Crystal, Symmetry, Case, Functional, Remark, Result, experiment
tetragonal AsBiCa2K2, P4mm, -, DFT (PBEsol), -, electron effective mass 0.19 electron masses, -
1T-Te2Ti, P-3m1, under +4.5% shear between [1-100] and [0001], r2SCAN+D3(BJ), -, mean distance to the nearest neighbour 2.756 Å; shortest distance from Ti to its first shell of neighbours 2.756 Å; longest distance from Ti to its first shell of neighbours 2.766 Å, -
rhombohedral AuB4, R-3m, -, hybrid DFT (HSE06), -, density of states within about 0.2 eV of the Fermi level 0.225 states/eV per atom, -
TaW4, I4/m, -, SG4, -, density of states within about 0.2 eV of the Fermi level 0.366 states/eV per atom, -
orthorhombic Lu2S2Te, Immm, -, DFT (PBEsol), doubtful, electron effective mass 0.56 electron masses, -
triclinic GeMg4P8Sn3, P1, -, DFT (PBEsol), -, bulk modulus 62 GPa, -
rhombohedral CaSeTeY, R3m, -, DFT (r2SCAN), -, lattice constant a 4.235 Å; lattice constant c 21.27 Å; density 5.059 g/cm³; mean distance to the nearest neighbour 2.969 Å, -
PtNiGeSi, Pmm2, at 5 GPa, DFT (LDA), -, density of states within about 0.2 eV of the Fermi level 0.230 states/eV per atom; mean Fermi velocity 6.520 10⁵ m/s, -
WMoN, Imma, -, hybrid DFT (HSE06), -, calculated band gap 0.0 eV, -
trigonal GaIn2Na3O6, P-31m, "+2% strain along [0001], no Poisson relaxation", DD-PBE0, -, calculated smallest direct gap 4.763 eV, -
tetragonal CaLaSi4, I-4m2, using the SrCaSi4 cell parameters, DFT (PBEsol), -, phonon-limited resistivity at 300 K 33 μΩ cm, -
rhombohedral AlNaTe2, R-3m, -, DFT (r2SCAN), -, density 4.668 g/cm³; mean distance to the nearest neighbour 2.924 Å; lattice constant a 4.086 Å; lattice constant c 22.52 Å; mean distance from the Te site to its 3 nearest neighbours 2.823 Å, -
rhombohedral AsLa2Te, R-3m, "(11-20) biaxial strain, ε = +1%", DFT (LDA), -, "density of states within about 0.2 eV of the Fermi level 0.389 states/eV per atom; mean Fermi velocity 6.235 10⁵ m/s; energy relative to the unstrained cell 2.394 meV/atom; mean in-plane stress, positive in tension 1.268 GPa", -
orthorhombic GaPd, Pnma, using the PdSn cell parameters, hybrid DFT (HSE06), -, density of states within about 0.2 eV of the Fermi level 0.380 states/eV per atom, -
orthorhombic CuV5, Cmmm, -, DFT (r2SCAN), -, calculated band gap 0.0 eV, -
orthorhombic Al5AsP4, Imm2, -, DFT (LDA), -, volume 21 Å³ per atom, -
A15 GaMo3, -, -, hybrid DFT (HSE06), -, calculated band gap 0.0 eV, "band gap = 0 eV (a metal, no gap)"
cubic AsBa2LuO6, Fm-3m, -, hybrid DFT (HSE06), -, calculated band gap 5.0 eV, -
trigonal HfPtSe3Te, P3m1, "(0001) biaxial strain, ε = +0.75%", HSE06+D3(BJ), -, volume 23 Å³ per atom, -
rhombohedral Ag2CdCl6Pb, R3, -, DFT (PBEsol), doubtful, electron effective mass 1.66 electron masses, -
tetragonal BaCd2P2, I4/mmm, -, hybrid DFT (HSE06), -, density 5.650 g/cm³; mean distance to the nearest neighbour 2.860 Å; lattice constant a 4.268 Å; lattice constant c 13.68 Å; mean distance from the Cd site to its 4 nearest neighbours 2.700 Å, -
triclinic CdMgS3Zn, P1, -, hybrid DFT (HSE06), -, bulk modulus 64 GPa, -
L10 CoFe, -, -, rVV10, -, volume 12 Å³ per atom, CoFe (Pm-3m): volume = 11.66 Å³/atom (diffraction)
monoclinic Al4S5Se, Cm, -, r2SCAN+D4, doubtful: it includes the strain energy of another functional's geometry, formation energy -1.2 eV per atom, -